First-principles data

Formula & Space group & Case & Method & Remark & Atomic volume [Å³/atom] & measured \\
\hline
La$_2$Se$_3$ & Fddd & - & r²SCAN & - & 35 & - \\
Pt$_2$Mo & Immm & (100) in-plane biaxial strain of -0.8% & OFR2 & - & 15 & unstrained Pt2Mo (Immm): volume = 14.77 Å³/atom (diffraction) \\
Pd$_5$Mg & Cmmm & (001) in-plane biaxial strain of +1.2% & AM05 & - & 15 & - \\
CdZn$_3$Be$_2$Se$_2$Te$_4$ & C2 & - & r²SCAN & - & 26 & - \\
Au$_4$Cr & C2/m & (001) in-plane biaxial strain of +4.5% & HISS & - & 18 & - \\
CuCrTe$_4$ & P2/m & (100) in-plane biaxial strain of -1.5% & MACE-MPA-0 (machine-learned potential) & - & 26 & - \\
IrHfLiGe & F$\bar{4}$3m & - & GGA-PBEsol & - & 15 & - \\
BN & Fmm2 & - & r2SCAN+rVV10 & - & 9 & BN (F-43m): volume = 5.91 Å³/atom (diffraction) \\
InSbO$_4$ & I$\bar{4}$ & - & MACE-MPA-0 (machine-learned potential) & doubtful: it relaxed to a cell whose proportions differ from the given one's by over 8% & 22 & - \\
AlCu$_2$PdPt$_2$Ti$_3$ & Amm2 & - & SevenNet-l3i5 (machine-learned potential) & - & 15 & - \\
Zn$_2$SO & Pmc2$_1$ & - & r²SCAN & - & 15 & - \\
2H-NbS$_2$ & - & - & DFT-LDA & - & 18 & - \\
Au$_3$Al & Pm$\bar{3}$m & - & r²SCAN & - & 17 & - \\
Ga$_6$As$_5$Sb & P3m1 & - & r²SCAN & - & 24 & - \\
Ta3Nb3As3Sb2P & C2 & - & BEEF-vdW & - & 19 & - \\
Ga$_2$InP$_2$As & I$\bar{4}$m2 & - & GGA-PBEsol & - & 23 & - \\
SnPb$_2$Se$_3$ & Imm2 & - & optB86b-vdW & - & 28 & - \\
ZrHfS$_4$ & P2/m & - & PET-MAD-S 1.6+D3(BJ) (machine-learned potential) & - & 23 & - \\
β-KrF$_2$ & - & - & DFT-LDA & - & 17 & - \\
Hg7Se2Te5 & R3m & - & r²SCAN & - & 34 & - \\
K$_4$TeSe & P4/mmm & - & HSE & - & 42 & - \\
CaCsCO$_3$F & P$\bar{6}$m2 & - & SevenNet-l3i5 (machine-learned potential) & - & 17 & CaCsCO3F (P-62m): volume = 16.19 Å³/atom (293 K, diffraction) \\
Sc$_2$Cu$_2$STe$_3$ & C2 & - & HSE & - & 24 & - \\
VNb2N3 & Cm & - & r²SCAN & - & 10 & - \\